Task: estimate the HSE06 result for C₁₇H₁₄Cl₂O₃ (P1̄).
Answer: calculated bandgap energy 2.7 eV

Task: estimate the HSE06 result for CePbOS₂ (P4/nmm).
Answer: calculated bandgap energy 0.0 eV

Q: What does HSE06 give for CaAs₄ (P4₁2₁2)?
A: The calculated bandgap energy is 1.7 eV.

Task: estimate the r2SCAN+rVV10 result for Ba2ScInS5 (Cmc21).
Answer: calculated bandgap energy 2.2 eV

Q: What does r2SCAN give for Eu2SiO4 (Pnma)?
A: The calculated bandgap energy is 0.3 eV.
Measurements on Eu2SiO4 (P21/c) find a band gap of 2.5 eV (295 K, optical absorption edge).

Task: estimate the r2SCAN+rVV10 result for TlCsAs (C2/m).
Answer: calculated bandgap energy 0.2 eV

Q: What does GW (G0W0 from r2SCAN) give for Ruddlesden-Popper Ba2ZrO4 (I4/mmm)?
A: The calculated bandgap energy is 5.2 eV.

Task: estimate the HSE06 result for KReH2Cl8 (P-1).
Answer: calculated bandgap energy 1.2 eV

Task: estimate the HSE06 result for paramontroseite VO₂.
Answer: calculated bandgap energy 1.1 eV
Measurements on VO2 (P21/c) find a band gap of 0.6 eV.

Q: What does r2SCAN+rVV10 give for C22H28I2N4Ni (P-1)?
A: The calculated bandgap energy is 2.2 eV.

Task: estimate the HSE06 result for Mn5O8 (R-3m).
Answer: calculated bandgap energy 1.1 eV

Q: What does r2SCAN give for PtPd₂Ca₄ (R3̄m)?
A: The calculated bandgap energy is 0.0 eV.